First-principles data

monoclinic ordered SrAl1.5Ga0.5Se4 (space group Pm, No. 6) was studied in DFT (PBEsol), where its cell volume per atom equals 26.1 Å^3/atom.
trigonal ordered AgCNTe0.5Se0.5 (space group P3m1, No. 156) was studied in MACE-MPA-0 (machine-learned potential), where its cell volume per atom equals 27.7 Å^3/atom.
Within hybrid DFT (HSE06), tetragonal Be4CdS2Se3 (space group I-4m2, No. 119) is found to have a cell volume per atom of 17.8 Å^3/atom.
rhombohedral CsICl6 (space group R-3, No. 148) was studied in rSCAN, where its cell volume per atom equals 31.2 Å^3/atom.
D8m W5Si3 (at 3 GPa) was studied in DFT (PBEsol), where its cell volume per atom equals 14.0 Å^3/atom.
tetragonal YGe2 (space group I4_1/amd, No. 141) (-2% biaxial strain in the (001) plane) was studied in hybrid DFT (HSE06), where its cell volume per atom equals 21.1 Å^3/atom.
monoclinic Ni2Mn (space group Cm, No. 8) was studied in DFT (PBEsol), where its cell volume per atom equals 10.8 Å^3/atom.
Al3BNP3 (space group Cm) (-2% biaxial strain in the (010) plane) was studied in DFT (PBEsol), where its cell volume per atom equals 15.1 Å^3/atom.
tetragonal ordered PbS0.5Se0.5 (space group P4/mmm, No. 123) was studied in DFT (PBEsol), where its cell volume per atom equals 27.1 Å^3/atom.
triclinic Hg2SnZn3S6 (space group P1, No. 1) was studied in DFT (r2SCAN), where its cell volume per atom equals 23.4 Å^3/atom.
Within DFT (PBEsol), tetragonal Ni2WSi2 (space group I4/mmm, No. 139) is found to have a cell volume per atom of 12.2 Å^3/atom.
Within PET-OMat-S (machine-learned potential), VCo2Sn (space group Fm-3m) is found to have a cell volume per atom of 13.6 Å^3/atom. As measured, it has a volume of 13.37 Å³/atom (diffraction).
Within MACE-MPA-0+D3(BJ) (machine-learned potential), beta-As2Te3 is found to have a cell volume per atom of 26.8 Å^3/atom. When As2Te3 (C2/m) is measured, the volume is 28.45 Å³/atom (diffraction).
Within rVV10, C12H8N2Te4 (space group P-1) (+2% biaxial strain in the (001) plane) is found to have a cell volume per atom of 13.5 Å^3/atom.
monoclinic Ni6MnCo2 (space group C2/m, No. 12) was studied in DFT (PBEsol), where its cell volume per atom equals 10.6 Å^3/atom.
Within DFT (r2SCAN), tetragonal Co4Fe3Si (space group I4/mmm, No. 139) is found to have a cell volume per atom of 11.2 Å^3/atom.